Computed values

According to GFN1-xTB (tight binding), Si4Ge3C [P-43m, no. 215] (+2% biaxial strain in the (111) plane) has a mean atomic volume of 20 Å³/atom. According to PET-MAD-S 1.6 (machine-learned potential), AuInO2 [R-3m, no. 166] has a mean atomic volume of 15 Å³/atom. At the DFT (PBEsol) level, Sr2HfRuO6 [P4/mmm, no. 123] shows a mean atomic volume of 13 Å³/atom. At the PBE+D3(BJ) level, WNb3Se7Te [P3m1] (-1.5% biaxial strain in the (0001) plane) shows a mean atomic volume of 21 Å³/atom. At the DFT (PBE) level, Sc3NTe3 [P-62m, no. 189] shows a mean atomic volume of 25 Å³/atom. At the DFT (PBEsol) level, cubic Mo4GaSe8 (+1.6% biaxial strain in the (001) plane) shows a mean atomic volume of 20 Å³/atom. As measured, unstrained Mo4GaSe8 (F-43m) has a volume of 20.17 Å³/atom (diffraction). According to PET-OMat-S (machine-learned potential), Zr3GeO8 [I-42m, no. 121] (-0.8% biaxial strain in the (001) plane) has a mean atomic volume of 11 Å³/atom. In experiments on unstrained Zr3GeO8 (I-42m), the volume is 10.91 Å³/atom (diffraction). According to CHGNet 0.3.0 (machine-learned potential), NaCl-type NaBr has a mean atomic volume of 28 Å³/atom. Experimentally, NaBr (Fm-3m) has a volume of 26.65 Å³/atom (305 K, diffraction). At the PET-OMat-S (machine-learned potential) level, NiCu2Al3 [Fmm2] shows a mean atomic volume of 14 Å³/atom. At the rVV10 level, ordered SnS0.5Se0.5 [Pmn21, no. 31] (at 2 GPa) shows a mean atomic volume of 26 Å³/atom. At the PET-MAD-S 1.6 (machine-learned potential) level, ordered Ga0.6Al0.4As0.8Sb0.2 [R3m, no. 160] (+0.8% biaxial strain in the (0001) plane) shows a mean atomic volume of 24 Å³/atom. According to PET-MAD-S 1.6 (machine-learned potential), SbTe3 [R3m] has a mean atomic volume of 32 Å³/atom. According to PET-OMat-S (machine-learned potential), ordered MgS0.5Te0.5 [P3m1, no. 156] has a mean atomic volume of 28 Å³/atom. At the MACE-MPA-0 (machine-learned potential) level, KCu4O3 [P4/mmm] shows a mean atomic volume of 14 Å³/atom. According to PET-OMAD-S (machine-learned potential), Sb [Pm-3m] has a mean atomic volume of 29 Å³/atom. As measured, it has a volume of 31.55 Å³/atom (diffraction). According to WC, WP [P-6m2, no. 187] (+3% biaxial strain in the (0001) plane) has a mean atomic volume of 15 Å³/atom. Experiment gives unstrained WP (Pnma) a volume of 14.39 Å³/atom (diffraction). At the DFT (r2SCAN) level, GaAlBN3 [P3m1, no. 156] (at 6 GPa) shows a mean atomic volume of 9 Å³/atom. At the PET-OMAD-S (machine-learned potential) level, Sb2Se [I41/amd] shows a mean atomic volume of 28 Å³/atom. At the PBE+D3(BJ) level, PbZrN2 [P3m1, no. 156] shows a mean atomic volume of 20 Å³/atom. At the DFT (PBE) level, Mg5ZnO6 [P2/m] shows a mean atomic volume of 10 Å³/atom. At the DFT (r2SCAN) level, Ca2AuN [Fm-3m, no. 225] (at 7.5 GPa) shows a mean atomic volume of 17 Å³/atom. As measured, Ca2AuN (Cmcm) at ambient pressure has a volume of 19.89 Å³/atom (diffraction). According to PET-OMAD-S (machine-learned potential), PbHfO2S [P4/mmm, no. 123] (at 3 GPa) has a mean atomic volume of 17 Å³/atom. According to PET-OMat-S (machine-learned potential), Cd4S2SeTe [Cm] (-3% biaxial strain in the (001) plane) has a mean atomic volume of 29 Å³/atom. At the PET-OMat-S (machine-learned potential) level, HfGeSi [C2/c, no. 15] shows a mean atomic volume of 17 Å³/atom.